KScHf2O6 (Amm2) by r²SCAN => cell volume per atom 13.6 A^3/atom
C3Si2 (R3m), under biaxial strain of +0.5% in the (0001) plane by GGA-PBEsol => cell volume per atom 9.8 A^3/atom
HfMo2WN2 (P4mm) by GGA-PBEsol => cell volume per atom 12.3 A^3/atom
CuBiNF (P3m1) by PBE+D3(BJ) => cell volume per atom 15.4 A^3/atom
antifluorite Mg2Sn (Fm-3m) by CHGNet 0.3.0 (machine-learned potential) => cell volume per atom 26.4 A^3/atom; vs measured: volume 25.80 Å³/atom (diffraction)
Sn3As4 (P63/m) by GGA-PBE => cell volume per atom 34.2 A^3/atom
MgTaInC (P-6m2) by r²SCAN => cell volume per atom 16.4 A^3/atom
ordered Mg0.75Hg0.25O (Cmmm) by MACE-MPA-0 (machine-learned potential) => cell volume per atom 11.0 A^3/atom